Lu2Sn2O7 (Fd-3m) was studied in DFT-HSE06, where its computed minimum direct band gap equals 4.46 eV, its computed band gap in the presence of spin-orbit coupling equals 4.44 eV, its volumetric mass density equals 8.50 g/cc and its energy above the lowest-energy combination of other phases equals -21 meV atom⁻¹.
Within DFT-HSE06, GaInS3 (P6_1) is found to have a computed minimum direct band gap of 3.22 eV. Measurements on it find a band gap of 2.73 eV (imaging spectroscopic ellipsometry).
Within DFT-HSE06, LiRbS (P4/nmm) is found to have a computed minimum direct band gap of 4.03 eV and a computed band gap in the presence of spin-orbit coupling of 3.91 eV.
Within DFT-HSE06, As3In5Se3 (Cm) is found to have a computed minimum direct band gap of 1.01 eV, a volumetric mass density of 5.28 g/cc and an energy above the lowest-energy combination of other phases of 15 meV atom⁻¹.
Within DFT-HSE06, K2ZnSiO4 (Pca21) is found to have a computed minimum direct band gap of 5.42 eV, a volumetric mass density of 3.36 g/cc and an energy above the lowest-energy combination of other phases of -26 meV atom⁻¹.
Co2Mn3O8 (Pmn21) was studied in r2SCAN+U, where its computed minimum direct band gap equals 1.57 eV.
Within r2SCAN+U, Li4Ni3O16Sb2Ti3 (Cm) is found to have a computed minimum direct band gap of 1.38 eV.
Within DFT-HSE06, magnesium indium sulfide (MgIn2S4) (P4_122) is found to have a computed minimum direct band gap of 2.24 eV.
Within DFT-HSE06, Co3InSnS2 (R-3m) is found to have a computed minimum direct band gap of 0.83 eV.
CaCdO2 (R-3m) was studied in DFT-HSE06, where its computed minimum direct band gap equals 3.98 eV. In the lab, Cd0.5Ca0.5O (alloy, Fm-3m) shows an optical gap of 2.83 eV.
Cu2CdGeTe2Se2 (Fmm2) was studied in DFT-HSE06, where its computed minimum direct band gap equals 0.62 eV and its computed band gap in the presence of spin-orbit coupling equals 0.50 eV.
Within DFT-HSE06, GeO8Ti3 (Cmmm) is found to have a computed minimum direct band gap of 3.15 eV.